{"compound": "V2MoO8", "space_group": "Cmm2", "method": "r²SCAN", "mean atomic volume [Å^3/atom]": 13.0, "experimental value": "volume = 13.18 Å³/atom (diffraction)"}
{"compound": "InAlPAs", "space_group": "#156", "method": "revTPSS", "heat of formation [eV per atom]": -0.30}